{"compound": "potassium metaantimonate", "space_group": "R-3", "system": "(10-11) slab, film thickness 13.6 Å", "method": "PBEsol+D3", "remark": "doubtful: it includes the strain energy of another functional's geometry", "surface energy [J/m2]": 0.99}
{"compound": "HfNbSe₄", "system": "Br atom occupying a Se lattice site (next to 1 Hf and 2 Nb) in a sheet, doped with 12.5% bromine", "method": "PBE", "remark": "doubtful: the cells may differ in a second way, such as a distortion that only some of them made, so their differences needn't come from the stated change", "density of states within about 0.4 eV of the Fermi level [states/eV per atom]": 0.398}
{"compound": "SnGe2S3Se3", "space_group": "P31m", "system": "sheet, 2 layers", "method": "LDA", "remark": "doubtful", "electron affinity [eV]": 5.72}
{"compound": "α-Zr", "space_group": "P63/mmc", "system": "(10-11) surface, 9.9 Å film", "method": "PBE", "density of states within about 0.2 eV of the Fermi level [states/eV per atom]": 1.517}
{"compound": "Ga₃P₂As", "space_group": "P3m1", "system": "(11-20) slab, film thickness 5.8 Å", "method": "LDA", "electron affinity [eV]": 5.12}
{"compound": "AgTlTe", "space_group": "Pnma", "system": "(010) slab, film thickness 4.8 Å", "method": "r2SCAN", "mean distance to the nearest neighbour [Å]": 2.892, "distance between the film's outermost nuclei [Å]": 3.507, "shortest distance between two atoms [Å]": 2.731}
{"compound": "In₂AlN₃", "space_group": "P3m1", "system": "neutral F interstitial defect, 36-atom supercell", "method": "PBEsol", "remark": "doubtful: the moment doesn't fit the electron count, so bands are partly filled on this k-mesh", "net spin moment of the cell [μB]": 0.750, "largest spin moment on one atom [μB]": 0.169}
{"compound": "Li2AgSn", "space_group": "Fm-3m", "system": "neutral Ag-on-Sn antisite, 32-atom cell", "method": "PBEsol+D3(BJ)", "density of states within about 0.4 eV of the Fermi level [states/eV per atom]": 0.300}
{"compound": "3C-SiC", "space_group": "F-43m", "system": "B substituting for C, 1 in 16", "method": "r2SCAN", "remark": "doubtful", "net spin moment of the cell [μB]": 0.077, "largest spin moment on one atom [μB]": 0.013}
{"compound": "Li2SnN2", "space_group": "P-3m1", "system": "(11-20) surface, 9.8 Å film", "method": "r2SCAN", "surface energy [J/m2]": 1.59}
{"compound": "Ag2BrCl", "space_group": "P4/mmm", "method": "PET-OMAD-S (machine-learned potential)", "volume [Å³/atom]": 21.6}
{"compound": "rokühnite (H₄FeO₂Cl₂)", "lab value": "a = 7.352, b = 8.561, c = 3.637 Å (298 K, X-ray powder diffraction, on the paper's own axes)", "method": "PBE", "lattice constant a [Å]": 7.956, "lattice constant b [Å]": 8.401, "lattice constant c [Å]": 3.723, "β of the conventional cell [°]": 105.0}
{"compound": "HfZrTi₂N₄O₂", "space_group": "P1", "method": "HSE06", "remark": "doubtful: it includes the strain energy of another functional's geometry", "energy of mixing from ZrTiN2O and HfTiN2O in the Cc structure [meV/atom]": 0.365}
{"compound": "Ga₂Al₃P₂As₃", "space_group": "Imm2", "system": "(100) slab, film thickness 4.0 Å", "method": "TPSS", "remark": "doubtful: it includes the strain energy of another functional's geometry", "surface energy [J/m2]": 0.58}
{"compound": "nickel monosilicide", "space_group": "Pmmn", "system": "(110) slab, film thickness 4.4 Å", "method": "PBEsol", "remark": "doubtful", "density of states within about 0.2 eV of the Fermi level [states/eV per atom]": 0.346}
{"compound": "TiAl4", "space_group": "C2/m", "system": "(110) surface, 9.0 Å film", "method": "PBE", "calculated band gap [eV]": 0.00}